Calculated properties

Compound, Space group, Method, Result, lab value
boron nitride (BN), "Amm2, #38", r²SCAN, V/N 13.3 Å^3/atom, BN (F-43m): volume = 5.91 Å³/atom (diffraction)
Ta4WFe, P-3m1, r²SCAN, formation energy from the elements 0.09 eV per atom, -